formula  space group  case  expt.  theory  remark  volume [Å3/atom]
K2UBr6  #225  -  -  hybrid DFT (HSE06)  -  37.4
Th3P4-type La3Te4  -  +2% uniaxial strain along [110]  unstrained La3Te4 (I-43d): volume = 31.79 Å³/atom (diffraction)  DFT (r2SCAN)  -  33.0
HfTiAg  #107  -  -  DFT-LDA  -  17.6
LaNbVSi2C  P4/mmm  at 5 GPa  -  MACE-MPA-0 (machine-learned potential)  -  16.2
Ga4NAs2P  #160  at 2.5 GPa  -  DFT (PBEsol)  -  18.6
antifluorite Mg2Ge  #225  +1% biaxial strain in the (111) plane  -  DFT (PBEsol)  -  21.8
CrB-type ScSi  #63  -  -  DFT (PBEsol)  -  17.7
Ti4RuFe3  #139  at 8 GPa  -  DFT (r2SCAN)  -  12.7
Ga2Al4AsSb5  #156  -  -  DFT (r2SCAN)  -  28.2
C2H3AuClN  #11  at 0.5 GPa  -  r²SCAN+D3(BJ)  -  13.2
Nb2IrCo  R-3m  -  -  HSE12s  doubtful  15.7
SrPtPb  #187  -  -  DFT (r2SCAN)  -  27.3
Ca4Sb2S  #139  -  -  PET-MAD-S 1.6 (machine-learned potential)  -  31.1
chalcopyrite CdSiP2  -  -1.6% uniaxial strain along [110]  -  DFT (PBEsol)  -  20.8
dolomite-type MgCdC2O6  R-3  -3% uniaxial strain along [11-20]  unstrained MgCdC2O6 (R-3): volume = 10.30 Å³/atom (diffraction)  MACE-MPA-0 (machine-learned potential)  -  10.6
MnB4  #71  -  MnB4 (C2/m): volume = 7.33 Å³/atom (diffraction)  DFT (r2SCAN)  -  7.3